## Sc4SiO8 (space group C2/m)
HSE06 results
theoretical band gap: 5.3 eV

## NaCuBrI (space group P3m1)
HSE06 results
theoretical band gap: 2.9 eV

## ordered GeSe0.25Te0.75 (space group Pmc2_1)
r²SCAN+rVV10 results
longest distance from Se to its first shell of neighbours: 2.666 Å

## AgHg2ScSe2S2 (space group P1)
r2SCAN results
remark: doubtful
hole mass (harmonic mean over directions): 1.202 m_e

## stannite-type Cu2ZnSiS4
PBEsol results
hole mass (harmonic mean over directions): 0.486 m_e
median energy of the optical transitions: 5.213 eV

## Zr2WVS8 (space group Pmm2)
r²SCAN+D3(BJ) results
net magnetic moment: 0.1 μB per atom

## CdMg3Se2Te2 (space group R3m), at 2 GPa
vdW-DF-C09 results
theoretical smallest direct gap: 1.433 eV

## NbVNi6 (space group P-6m2)
r2SCAN results
volume: 11 Å³ per atom

## ordered Hf0.75Ti0.25O2 (space group Pm-3m)
r²SCAN+D3(BJ) results
theoretical band gap: 2.0 eV

## Mg2MoInO6 (space group R3), +1% biaxial strain in the (0001) plane
SCAN results
largest spin moment on one atom: 0.858 μB

## Hg3ZrSe2Br6 (space group P2_1/c)
PET-MAD-S 1.6 (machine-learned potential) results
volume: 31 Å³ per atom
experiment: volume = 29.88 Å³/atom (diffraction)

## Nb11Ru (space group Immm), -3% uniaxial strain along [010]
r2SCAN results
longest distance from Nb to its first shell of neighbours: 3.372 Å
mean transverse strain: 1.078 %

## NbV4Rh (space group F-43m), +3% uniaxial strain along [001]
r2SCAN results
density of states within about 0.2 eV of the Fermi level: 1.236 states/eV per atom
energy relative to the unstrained cell: 6.600 meV/atom
uniaxial stress, positive in tension: 4.894 GPa

## ZrSn2S6 (space group P-31m)
r²SCAN+rVV10 results
volume: 23 Å³ per atom

## LiTlBr2Cl2 (space group Cm)
r2SCAN results
mean electron effective mass: 0.47 electron masses

## CdS (space group R3m)
r2SCAN results
volume: 25 Å³ per atom
experiment: CdS (F-43m): volume = 24.81 Å³/atom (diffraction)